First-principles data

Calculations on Cu5AgP in No. 123 with AM05 yield a density of states within about 0.2 eV of the Fermi level of 0.335 states/eV per atom. Calculations on rhombohedral LaAlO3 in R-3c (-1% biaxial strain in the (10-10) plane) with HSE06 hybrid DFT yield a theoretical band gap of 5.2 eV. In experiments on unstrained LaAlO3 (R-3c), the band gap is 5.6 eV (single crystal, optical measurement). With DFT (PBEsol), we obtain for Ba3SiS in No. 74 a shear modulus (Hill average) of 10.19 GPa, a Young's modulus (Hill average) of 27.39 GPa, a Poisson's ratio (Hill average) of 0.344, a longitudinal speed of sound in a polycrystal of 3.251 km/s and a transverse speed of sound in a polycrystal of 1.585 km/s. With PET-MAD-S 1.6 (machine-learned potential), we obtain for PtMoNb2 in No. 123 a volume of 17 Å³/atom. With HSE03, we obtain for Al2CaAs2 in No. 194 (at the lattice parameters of CaTl2As2) a theoretical smallest direct gap of 0.205 eV. With MACE-MPA-0 (machine-learned potential), we obtain for MoCu3 in P63/mmc a formation energy of 0.3 eV/atom. Calculations on CoV in No. 221 (+3% axial strain along [111] at fixed cross-section) with PET-OMat-S (machine-learned potential) yield an energy relative to the unstrained cell of 9.954 meV/atom and a uniaxial stress, positive in tension of 8.586 GPa. With HSE06 hybrid DFT, we obtain for cubic double perovskite strontium aluminum niobate (uniaxial strain ε = +3.6% along [111]) an electron effective mass of 0.88 m_e.